Computed values

* Na2InYIBr5 in P1, no. 1: r²SCAN ε(0) 9.7
* CaLuRh2 in P4/mmm, no. 123: GGA-PBEsol (remark: without LO-TO splitting) highest phonon wavenumber at q = 0 (without LO–TO splitting) 237 cm-1
* AlNiP in P4/nmm, no. 129: HSE (remark: without LO-TO splitting) highest phonon wavenumber at q = 0 (without LO–TO splitting) 468 cm-1
* Ag3AuTeSe in R3, no. 146: HLE16 (remark: doubtful) ⟨ε_∞⟩ 7.827, mean long-wavelength refractive index 2.798
* NbAg5 in P4/mmm, no. 123: HISS lowest zone-centre optic mode frequency (negative when imaginary) 51.41 cm-1
* h-BN in P6_3/mmc, no. 194, under uniaxial strain of +1% in the [11-20] direction, other dimensions fixed: HSE06+BSE ground-state direct-exciton binding energy 0.793 eV, energy of the lowest optically active exciton 5.163 eV, BSE refractive index at 589 nm 2.192; vs observed: unstrained BN (hexagonal, P63/mmc): exciton binding energy 150 meV, or 0.15 eV (approximate), refractive index 1.8
* CuIn in P6/mmm, no. 191: GGA-PBEsol bulk resistivity at room temperature 8.7 μΩ cm
* Li2HgGeS2Te2 in C2, no. 5: GGA-PBEsol volume per atom 24.9 Å^3/atom
* K2NiF4-type Ca2SiO4, +2.4% uniaxial strain parallel to [110]: rigid-ion Morse (force field) volume per atom 11.1 Å^3/atom; vs observed: unstrained Ca2SiO4 (P21/c): volume 14.02 Å³/atom (298 K, diffraction)
* MnReIr10 in C2/m, no. 12: GGA-PBEsol (remark: doubtful: it relaxed to a cell whose proportions differ from the given one's by over 8%) volume per atom 13.9 Å^3/atom
* Fe2CoGe in P4/mmm, no. 123, ε_biax = -1% in the (100) plane: r²SCAN (remark: without LO-TO splitting) highest phonon wavenumber at q = 0 (without LO–TO splitting) 283 cm-1
* Ca6MgCd3In2 in I4mm: SevenNet-l3i5 (machine-learned potential) highest zone-center phonon frequency of the computed cell 173.1 cm-1
* MgAuIn in F-43m, no. 216: HSE volume per atom 22.6 Å^3/atom
* BaSrPtGa in R3m, no. 160, P = 2 GPa: HSE volume per atom 33.5 Å^3/atom
* Ca4MgTe5 in Immm, no. 71: r²SCAN (remark: without LO-TO splitting) highest phonon wavenumber at q = 0 (without LO–TO splitting) 214 cm-1
* KBiSSe in R3m: GGA-PBEsol ⟨ε_∞⟩ 8.556, mean long-wavelength refractive index 2.925